DFT results

HSE run on Rb₂LiAuH₆ (I4/mmm), -1% strain applied along the [100] axis finished: calculated smallest valence-to-conduction band gap at the same k-point = 3.842 eV
r2SCAN+SOC run on Heusler Ni₂CuSn, uniaxial strain ∥ [110]: +3%, transverse dimensions constant finished: average DOS within approximately ±0.2 eV of the Fermi level = 0.544 states/eV per atom, Fermi velocity averaged over the Fermi surface = 6.179 10⁵ m/s, strain energy = 8.983 meV per atom, uniaxial normal stress (compression negative) = 7.166 GPa
HSE run on Rb₂Te₅ (C2/m) finished: calculated smallest valence-to-conduction band gap at the same k-point = 1.342 eV
r²SCAN run on ordered In₀.₄Ga₀.₄Al₀.₂Sb (C222₁) finished: cell length a = 6.307 Å, lattice parameter b = 31.59 Å, c = 6.309 Å, mass per unit volume = 5.310 g cm⁻³, mean distance to the closest neighbouring atom = 2.704 Å, distance from aluminum to the closest atom in its first coordination shell = 2.668 Å
HSE run on NaScS₂ (R-3m), -1.5% strain applied along the [11-20] axis finished: calculated VBM–CBM gap = 2.56 eV
OFR2 run on wurtzite InP, [0001], [1-100] shear strain component = +1.5% finished: effective mass of electrons = 0.07 m0; vs experiment: InP (P63mc): electron mass = 0.078 m_e (nanostructure, along c, magneto-photoluminescence up to 29 T)
GFN1-xTB (tight binding) run on NbSe2 (P63/mmc), -3% uniaxial strain along [1-100] finished: average DOS within approximately ±0.4 eV of the Fermi level = 0.986 states/eV per atom, strain energy = 2.858 meV per atom, uniaxial normal stress (compression negative) = -1.865 GPa
WC run on CaNi₃Si₂ (P6/mmm) finished: average DOS within approximately ±0.2 eV of the Fermi level = 0.630 states/eV per atom
r²SCAN run on Fe₃Al (Fm-3m), +1.5% strain applied along the [110] axis (remark: doubtful: the cells may differ in a second way, such as a distortion that only some of them made, so their differences needn't come from the stated change) finished: cell volume per atom = 12.0 Å3/atom
OFR2 run on Li₂PbCrO₄ (I-42m) finished: effective mass of electrons = 1.31 m0
r²SCAN run on ordered Ga₀.₆Al₀.₄P₀.₈As₀.₂ (R3m), fixed In₃Al₂P₄As cell finished: mean distance to the closest neighbouring atom = 2.489 Å, avg. NN distance at the Ga site (4 neighbors) = 2.508 Å
GLLB-SC run on CO₂ (P4₂/mnm), under 1.5 GPa finished: effective mass of electrons = 0.86 m0
OFR2 run on Mn2C (Pnnm), spins up-up-down-down (remark: doubtful: it includes the strain energy of another functional's geometry) finished: energy relative to the solution from a ferromagnetic initial guess = 98.33 meV per Mn atom
r²SCAN run on TaTiCo₆ (Pmm2) (remark: doubtful) finished: mass per unit volume = 10.02 g cm⁻³, mean distance to the closest neighbouring atom = 2.423 Å, cell length a = 4.173 Å, lattice parameter b = 4.938 Å, c = 4.685 Å, avg. NN distance at the Ti site (12 neighbors) = 2.606 Å
HSE run on BaMgIn₃ (I-4m2), -0.75% strain applied along the [100] axis finished: average DOS within approximately ±0.2 eV of the Fermi level = 0.259 states/eV per atom
GGA-PBEsol run on ordered Sc₀.₆₂₅Ga₀.₃₇₅N (Cmmm) finished: reciprocal of the direction-averaged inverse hole effective mass = 0.297 m0, ΔE relative to the P2/m configuration = 11.76 meV per atom